Calculated properties

formula  symmetry  case  functional  theoretical bandgap energy [eV]  observed
beta-GaAlO3  C2/m, no. 12  (100) slab, film thickness 17.9 Å  HSE06@PBE  4.81  GaAlO3 (alloy, R-3c): band gap = 6.45 eV (film, XPS energy-loss onset)
ordered In0.75Ga0.25Te0.25Se0.75  Cm, no. 8  2D sheet, 1-layer  HSE06@PBE  2.31  -
ordered In0.5Ga1.5C3N6  R3, no. 146  -  HSE06@PBE  3.06  -
sodium yttrium sulfide (NaYS2)  R-3m, no. 166  (11-20) slab, film thickness 8.0 Å  PBE0@PBE  4.35  NaYS2 (R-3m): band gap = 4.01 eV (doped, band edge in photoluminescence excitation)
Bi3SbTe6  Cm, no. 8  -  HSEsol  0.39  -
HfSiSe  P4/nmm  (100) surface, 9.0 Å film  HSEsol  0.00  -
YSc4AlN6  Pm, no. 6  -  HSE06  1.16  -
1T-TaSe2  P-3m1  -  rev-vdW-DF2  0.00  TaSe2 (phase not stated): band gap = 0 eV (a metal, no gap)